{"compound": "tetragonal La2Y2Ge2O", "space_group": "I4/mmm, #139", "method": "LAK", "calculated energy band gap [eV]": 0.00}
{"compound": "rhombohedral Mg2Pb3S3Se2", "space_group": "R-3m, #166", "system": "(10-10)-plane biaxial strain: -1%", "method": "PBEsol", "calculated energy band gap [eV]": 0.40}
{"compound": "tetragonal ScIrCoAl", "space_group": "I-4m2, #119", "method": "WC", "calculated energy band gap [eV]": 0.00}
{"compound": "tetragonal Sr2PdH4", "space_group": "I4/mmm, #139", "method": "HSE06", "calculated energy band gap [eV]": 1.31}
{"compound": "monoclinic Be2Hg4TeSe5", "space_group": "Cm, #8", "system": "(001)-plane biaxial strain: -4.5%", "method": "PBEsol", "remark": "doubtful: the gap is so narrow that the bands may be crossed or inverted", "calculated energy band gap [eV]": 0.11}
{"compound": "trigonal Ra2ZnF6", "space_group": "P-3m1, #164", "method": "HSE06", "calculated energy band gap [eV]": 7.63}
{"compound": "cubic Pd7Sn", "space_group": "Fm-3m, #225", "method": "LDA", "calculated energy band gap [eV]": 0.00}
{"compound": "trigonal GaSb3N3As", "space_group": "P3m1, #156", "method": "HSE12s", "remark": "doubtful: this method may have relaxed the cell to another structure than the given one", "calculated energy band gap [eV]": 0.69}
{"compound": "tetragonal BaCaAg2Te2F2", "space_group": "P4mm, #99", "method": "HSE06", "calculated energy band gap [eV]": 2.20}
{"compound": "Zr4Zn3In", "space_group": "P4/mmm", "method": "HSE06", "calculated energy band gap [eV]": 0.00}
{"compound": "tetragonal ordered ZnS0.75Se0.25", "space_group": "P-4m2, #115", "method": "HSE06", "calculated energy band gap [eV]": 2.92}
{"compound": "trigonal magnesium germanium nitride", "space_group": "P3m1, #156", "system": "uniaxial [0001] strain of -3%, laterally clamped", "method": "PBE0", "calculated energy band gap [eV]": 2.28, "lab value": "MgGeN2 (Pna21): band gap = 4.28 eV (film, optical transmittance)"}
{"compound": "tetragonal LaScMo10", "space_group": "I4/mmm, #139", "method": "optB88-vdW", "calculated energy band gap [eV]": 0.00}
{"compound": "monoclinic Ca6Se3S2", "space_group": "C2/m, #12", "method": "PBEsol", "remark": "doubtful: the gap is so narrow that the bands may be crossed or inverted", "calculated energy band gap [eV]": 0.07}
{"compound": "In3GaO6", "space_group": "R3", "method": "PBEsol", "calculated energy band gap [eV]": 1.34}
{"compound": "A15 V3Pb", "space_group": "Pm-3n", "method": "HSE06", "calculated energy band gap [eV]": 0.00, "lab value": "band gap = 0 eV (A15, a metal, no gap)"}